DFT results

compound, symmetry, case, method, remark, net magnetic moment μ [μ_B/atom], measured
Co4Ti3Al, Im-3m, cell parameters taken from Co4Ti3Fe, WC, -, 0.31, -
CoPtF6, R-3, -1.6% biaxial strain in the (10-10) plane, PBEsol, -, 0.38, -
HfVSi2O7, C2, under 3 GPa pressure, BEEF-vdW, -, 0.27, -
AgNi2Ga, P4/mmm, cell parameters taken from PdNi2Ga, LDA, -, 0.00, -
CoNi2Ge3, P4/mmm, -, LDA, -, 0.05, -
ScIrCo4, F-43m, -, r2SCAN, -, 1.23, -
CuFe2IO6, R3, -, vdW-DF2, -, 0.00, -
Mn2AlB2 MAB phase, Cmmm, +3% biaxial strain in the (001) plane, r2SCAN, -, 0.29, -
Fe5Ni, P4/mmm, -3% uniaxial deformation along [001], rev-vdW-DF2, not the ground state, 2.16, -
TiTe3, P4/mmm, -, HSE06, -, 0.46, -
CaFe2Si2, I4/mmm, +1% uniaxial deformation along [100], r2SCAN, -, 0.81, -
Cr3WSb8, P422, -1.2% biaxial strain in the (110) plane, optB88-vdW, -, 0.70, -
Co2GaGe, Fm-3m, -, LDA, -, 0.25, -
TiVI6, P-31m, on the lattice of ZrVI6, r2SCAN, -, 0.38, -
Mn4Al3Si, P4/mmm, (001) in-plane biaxial strain of +0.75%, LDA, -, 0.72, -
Sr4BiMoH4, Cmmm, -, optB88-vdW, -, 0.48, -
RbGdIn2I6, R3, -, r2SCAN, -, 0.70, -
NdNi4In, F-43m, -, AM05+U, -, 0.50, -
Nb2MoCo, P4/mmm, +1.2% uniaxial deformation along [001], TASK, -, 0.35, -
Er2O2S, P-3m1, -, PBEsol, -, 1.20, -
Ca2MoInN, P4/mmm, -, LDA, -, 0.08, -
Ti2CrN, P-3m1, -, AM05, -, 0.00, -
MnCoPtNi, Pmmm, (001) in-plane biaxial strain of +0.75%, HSE06, -, 1.88, -
RbReCl6, R-3, (10-10) in-plane biaxial strain of +1%, optB88-vdW, -, 0.25, -
Fr2MoAgCl6, Fm-3m, cell parameters taken from Fr2MoAgBr6, HSE06, -, 0.30, -
L12 AuNi3, -, -, LDA, -, 0.36, "Ni0.75Au0.25 (alloy, Fm-3m): saturation moment per atom 0.32 μB (quenched solid solution, from saturation magnetisation extrapolated to 0 K)"
Co3In2B2, Cmmm, -, LDA, -, 0.00, -
spinel MgV2O4, Fd-3m, -0.8% uniaxial strain along [001], PBEsol+SOC, not the ground state, 0.55, -
MnMg3Se4, P-42m, -, HISS, -, 0.00, -
MnCo2Sn, Fm-3m, -, r2SCAN, -, 1.30, saturation moment per atom 1.27 μB (saturation magnetisation)
Cu3Au-type VPt3, -, "uniaxial strain ∥ [111]: +2%, transverse dimensions constant", MN15-L, doubtful, 0.36, "unstrained VPt3 (Pm-3m): saturation moment per atom 0.025 μB (4.2 K, high-field magnetization to 150 kOe)"
ilmenite-type NaMnCl3, -, (11-20) in-plane biaxial strain of +3%, HSE06, -, 1.00, -